Calculated properties

MS-B86bl run on cubic Co3AgAl4 in Im-3m finished: N(E) within ~0.2 eV of EF = 0.287 states/eV per atom, spin polarisation in the vicinity of the Fermi level = 14.64 %, maximum site-projected spin moment = 0.933 μ_B
HSE06 run on trigonal Fe2In in P-3m1 finished: calculated band gap = 0.0 eV
rVV10 run on C28H30O2S2 in P-1, at 1.5 GPa (remark: doubtful: the cell isn't fully relaxed; without LO-TO splitting) finished: highest Γ-point phonon frequency = 3130 cm-1
rev-vdW-DF2 run on trigonal SnPt4S4Se6 in P3m1 finished: ΔEf = -0.4 eV/atom
MACE-MPA-0 (machine-learned potential) run on orthorhombic Sc2CuGa2 in Amm2 (remark: without LO-TO splitting) finished: highest Γ-point phonon frequency = 237 cm-1
PBEsol run on orthorhombic BeZnSeTe in Pmm2, -2% (010) biaxial strain (remark: doubtful) finished: ⟨ε∞⟩ = 7.669, direction-averaged n(0) = 2.769
OFR2 run on hcp Ru in P63/mmc, -1.5% uniaxial strain along [11-20] finished: volume = 13 Å³ per atom; vs measured: unstrained Ru (P63/mmc): volume 13.57 Å³/atom (diffraction)
PET-OMat-S (machine-learned potential) run on tetragonal Y2MgAl in P4/mmm finished: ΔEf = -0.3 eV/atom
PBEsol run on Ba2VO4 in I4/mmm finished: bulk elastic modulus = 116 GPa
r2SCAN run on Zr4Li in C2/m finished: volume = 22 Å³ per atom
r2SCAN run on ZrTaN2 in Pmma finished: N(E) within ~0.2 eV of EF = 0.398 states/eV per atom
HSE06+D3 run on rhombohedral In3GaTe2Se2 in R3m, -2.4% (0001) biaxial strain finished: volume = 31 Å³ per atom
PET-OMat-S (machine-learned potential) run on Rh2Au4In7Sn in Pm finished: volume = 23 Å³ per atom
PBEsol run on InSbSeTe2 in C2 finished: N(E) within ~0.2 eV of EF = 0.179 states/eV per atom
CAM-B3LYP run on Pb3SnSe3Te in Amm2, -3% biaxial strain in the (001) plane (remark: doubtful: the run may have ended in a false, metastable or unconverged electronic or spin state) finished: calculated band gap = 0.9 eV
LDA run on τ-MnAl in P4/mmm finished: magnetic moment per atom = 1.2 μ_B/atom